| Compound | Space group | Case | Functional | Remark | Result | experimental value |
|---|---|---|---|---|---|---|
| ZrMn6Ga2Sn4 | P6/mmm | - | DFT-r2SCAN | - | ΔEf -0.19 eV per atom | - |
| SrCu2(SeO3)2Cl2 | P21 | - | r²SCAN+U | - | frequency of the highest optical mode at q = 0 neglecting LO–TO splitting 820 1/cm; relative contribution of the strongest band to the total infrared intensity 16 %; IR intensity of the strongest mode 939 km/mol per formula unit; total IR intensity per unit volume 28.10 km/mol per Å³; position of the strongest IR band 649 1/cm | - |
| orthorhombic zinc tin nitride | Pna21 | - | Boltzmann equation in the hybrid HSE06 | - | coherence fraction κC/κL at 300 K (HSE06, BTE) 0.48 %; max/min LTC anisotropy at 300 K (DFT-HSE06 + BTE) 1.08; κL along the lowest-κL direction (HSE06, 300 K) 44.2 W m⁻¹ K⁻¹; average phonon broadening relative to mode frequency at 300 K from the BTE with the HSE06 hybrid functional 0.43 %; average lattice thermal conductivity at 300 K from the Boltzmann transport equation (HSE06) 45.84 W m⁻¹ K⁻¹ | - |
| Ti4Ni4Si7 | I4/mmm | - | DFT-r2SCAN | - | rigidity modulus 112 GPa; Young's modulus 279 GPa | - |
| Rb2AlH2F3 | Cmmm | - | DFT-HSE06 | - | computed band gap 5.75 eV | - |
| BaSn2P2 | P42mc | (100) facet | DFT-r2SCAN | - | ionisation energy 2.90 eV | - |
| LaCuSb2 | P4/nmm | - | the Boltzmann equation for a metal (on r²SCAN's electron-phonon coupling, with PBEsol's spin-orbit correction) | - | r2SCAN electron mean free path at 300 K, including any spin-orbit correction 5.3 nm; intrinsic (phonon-limited) resistivity ρe-ph at T = 300 K (r²SCAN plus SOC correction, if any) 44.80 μΩ cm; r2SCAN square-wire resistivity ρ (w = 8 nm, T = 300 K, any SOC correction included) 54.0 μΩ cm; electron transport relaxation time τtr at 300 K (Drude model, r2SCAN, incl. any SOC correction) 5.4 fs; resistivity along the most resistive direction divided by that along the least resistive (r²SCAN, any spin-orbit correction included) 12.73; lowest principal value of ρe-ph at 300 K from r2SCAN with any correction for spin-orbit interaction 31.04 μΩ cm | - |
| PbIn3O6 | R-3 | - | DFT-r2SCAN | - | compression modulus 149 GPa | - |
| GaAlN2 | Pmc21 | - | DFT-r2SCAN | - | κph,a (300 K, r2SCAN BTE) 157.15 W m⁻¹ K⁻¹; b-axis lattice thermal conductivity at 300 K from the Boltzmann transport equation with r2SCAN 124.55 W m⁻¹ K⁻¹; κL,c(300 K) from DFT (r2SCAN) + phonon BTE 124.42 W m⁻¹ K⁻¹; Λ50 at 300 K (phonon BTE, r2SCAN) 654.6 nm; lattice contribution to the thermal conductivity at 300 K (directional average, single isotope per element, r2SCAN + BTE) 142.69 W m⁻¹ K⁻¹; r2SCAN BTE 4ph share of heat-carrying phonon scattering at T = 300 K 2.1 % | - |
| HgGeSe | P21/m | (102) facet | r²SCAN+rVV10 | - | γ_surf 0.38 J/m^2 | - |
| reidite (ZrSiO4) | I41/a | - | DFT-HSE06 | - | computed smallest direct gap 6.08 eV | - |
| Mg3PtAl3Ge2 | P-62m | - | r²SCAN, for the best-conducting or the mean polarisation | above a zero of ε1 at 1.01 eV that is too damped to count | ħω_p of the lowest plasmon (most conductive polarisation or polarisation average) 16.29 eV | - |
| trirutile magnesium antimonate | - | - | DFT-r2SCAN | - | mass density 5.99 g/cm3; energy relative to competing phases -139 meV/atom; cohesive energy (E_coh) 4.60 eV per atom | density = 5.99 g/cm³ (byströmite, calculated from X-ray cell) |
| β-tellurium trioxide | - | - | G0W0 with the Bethe-Salpeter equation (from r²SCAN) | - | computed optical energy gap from BSE on top of G0W0 3.17 eV; lowest direct exciton energy (G0W0+BSE) 3.20 eV; computed excitonic binding energy entering the optical bandgap 0.30 eV | optical gap = 3.1 eV (at an unstated temperature, by diffuse reflectance) |
| LiAsTeO6 | P-31c | - | DFT-r2SCAN | - | mass density 5.05 g/cm3; energy relative to competing phases -7 meV/atom; cohesive energy (E_coh) 4.01 eV per atom | - |
| LiZn2F5 | Cmcm | - | DFT-r2SCAN | - | atomic volume 12.1 Å³ per atom | - |
| Ag2InAlSe4 | I-4 | - | AMSET without the carriers' screening of phonons (r²SCAN's bands fitted to HSE06's, with spin-orbit coupling) | - | n-type carrier mobility at 600 K computed with AMSET 148 cm² V⁻¹ s⁻¹; maximum n-type power factor at 600 K (AMSET) 4.7 μW/(cm K²); AMSET-predicted Seebeck coefficient α at 600 K for 10¹⁹ cm⁻³ electron doping -163 μV/K; peak dimensionless figure of merit for electron carriers at 600 K with an assumed phonon thermal conductivity κph 0.23; AMSET electron mobility along the second-best axis at 600 K 144 cm² V⁻¹ s⁻¹; intrinsic electron–polar-phonon scattering rate at 600 K 67.2 per ps | - |
| Ca4ZnSe5 | R3m | - | DFT-r2SCAN | - | ε∞ (r2SCAN) 4.24 | - |
| Pt4BeZn3 | P4/mmm | - | DFT-r2SCAN | - | rigidity modulus 79 GPa; Young's modulus 209 GPa | - |
| Ba3Sn2N2 | P21/m | - | DFT-r2SCAN | - | magnetization M 0.00 μB/atom | - |
| La2Pd6H | Fm-3m | (111) facet | DFT-r2SCAN | - | γ_surf 1.01 J/m^2 | - |
| La3Ni2Ge2 | Immm | - | DFT-PBEsol | - | compression modulus 72 GPa | - |
| Sr2Zn3Ge | Cm | wavelength: 1000, thickness: 10 | r²SCAN, for the best-conducting or the mean polarisation | above a zero of ε1 at 0.82 eV that is too damped to count | ħω_p of the lowest plasmon (most conductive polarisation or polarisation average) 11.52 eV | - |
| La2Fe2Se5 | Cmc21 | - | r²SCAN+DMFT at 600 K with no U on the anions | with a gap that is probably too wide | reflectance at a wavelength of 633 nm from dynamical mean-field theory 28 % | - |
| Mn2ScO5 | Cmcm | - | DFT-r2SCAN | - | mass density 4.28 g/cm3; energy relative to competing phases 56 meV/atom; cohesive energy (E_coh) 5.64 eV per atom; DOS(EF) 0.13 per eV per atom | - |
| FePSe | P21/c | - | DFT-HSE06 | - | computed band gap 0.95 eV | - |
| Li2(OH)I | Pnma | (001) facet | r²SCAN+rVV10 | - | γ_surf 0.31 J/m^2 | - |
| CdClF | R-3m | - | r²SCAN+rVV10 | - | electron DOS mass 0.40 m_e; DOS effective mass md* for holes 7.19 m_e; minimum energy separation to the next conduction band for states near the CBM 2.13 eV; electron effective mass in the lightest direction 0.41 m_e; effective electron mass mn* in the direction of largest mass 0.43 m_e; magnitude of the exchange splitting of the conduction band edge 0.00 eV | - |
| AuSeO3 | P-1 | - | G0W0 from r²SCAN | - | computed Eg^dir (G0W0, no excitonic effects) 3.37 eV | - |
| D019 MoRh3 | P63/mmc | - | DFT-r2SCAN | - | Fermi velocity (RMS average) 3.84 10⁵ m/s; unscreened plasma frequency along a 4.78 eV; plasma frequency ωp along b 4.78 eV; unscreened plasma frequency along c 4.84 eV | - |
| Zr2ZnC | Cmcm | - | DFT-r2SCAN | - | electron-phonon resistivity at 300 K along the direction of highest conductivity 25.74 μΩ cm | - |
| MgTaOs2 | Fm-3m | - | DFT-r2SCAN | - | magnetization M 0.00 μB/atom | - |